Calculated properties

## Zn₃Pr₂Ge₆ (Cmcm, orthorhombic)
DFT (r2SCAN) results
formation energy from the elements: -0.44 eV per atom

## inverse spinel Al₂NiO₄ (Imma, orthorhombic)
r²SCAN+U results
mass per unit volume: 4.43 g cm⁻³
energy relative to competing phases: 61 meV atom⁻¹
experiment: Al2NiO4 (spinel, Fd-3m): density = 4.52 g/cm³ (X-ray density)

## (101)-oriented Al₂Pt₂La surface (P4/nmm, tetragonal)
DFT-PBEsol results
WF: 3.27 eV

## Zr3O (R32)
DFT (r2SCAN) results
shear modulus of elasticity: 67 GPa
Young's modulus: 173 GPa

## AuPd₃Mg₂ (Cmmm, orthorhombic)
r²SCAN+rVV10 results
shear modulus of elasticity: 50 GPa
Young's modulus: 134 GPa

## GaAgTe₂ (I4̄2d, tetragonal)
DFT (r2SCAN) results
mass per unit volume: 5.85 g cm⁻³
energy relative to competing phases: -40 meV atom⁻¹
cohesive energy of the solid: 2.90 eV per atom
experiment: density = 6.05 g/cm³ (chalcopyrite, X-ray), cohesive energy = 2.81 eV per atom (mass spectrometry)

## Pt7Ag (Fm-3m)
DFT (r2SCAN) results
formation energy from the elements: -0.01 eV per atom

## (0001)-oriented BeK₆O₄ surface (P6₃mc, hexagonal)
r²SCAN+rVV10 results
remark: may be polar
surface formation energy: 0.66 J/m2

## ordered Hf₀.₅Ti₀.₅N (P4/mmm, tetragonal), dilute solid solution of boron
DFT (r2SCAN) results
E_sol(B_N): -0.86 eV
ΔH_sol(B on N site) at saturation: 0.33 eV
volume change per B atom substituting for N: 3.5 Å³

## CaAs₃ (C2/m, monoclinic)
hybrid DFT (HSE06) results
calculated min. direct gap: 0.49 eV
calculated band gap in the presence of spin-orbit coupling: 0.12 eV
mass per unit volume: 4.66 g cm⁻³
energy relative to competing phases: 32 meV atom⁻¹
experiment: CaAs3 (CaP3 type, P-1): density = 4.78 g/cm³ (X-ray density, X-ray diffraction); CaAs3 (P-1): band gap = 0.17 eV (roughly, at an unstated temperature, by magneto-infrared spectroscopy, on a single crystal); CaAs3 (triclinic CaP3-family structure, P-1): band gap = 0.16 eV (single crystal, 10 K, ARPES)

## Pt₅Mn₂Ge (Cmmm, orthorhombic)
DFT (r2SCAN) results
total magnetic moment per atom: 0.00 μB per atom

## Mg3Pd3Zn2 (Immm)
r²SCAN+rVV10 results
bulk elastic modulus: 106 GPa

## (111)-oriented CuPt₆Mn surface (Fm3̄m, cubic)
DFT (r2SCAN) results
surface formation energy: 1.66 J/m2

## Al₈Cu₄Ho (I4/mmm, tetragonal)
r²SCAN+rVV10 results
shear modulus of elasticity: 76 GPa
Young's modulus: 188 GPa

## ordered Mg₀.₂Cd₀.₈Te (I4̄m2, tetragonal)
a search for surface states (r²SCAN+rVV10) results
remark: may differ on a face or cut of like energy
calculated intrusion of empty surface bands into the bulk gap: 0.00 eV
calculated extent of occupied surface states into the band gap: 0.01 eV
calculated portion of the bandgap spanned by surface states: 0.01 eV

## cubic Laves phase Pt₂Ca
RPBE results
remark: −0.57 eV on another face
E_ads(H) from RPBE: -0.89 eV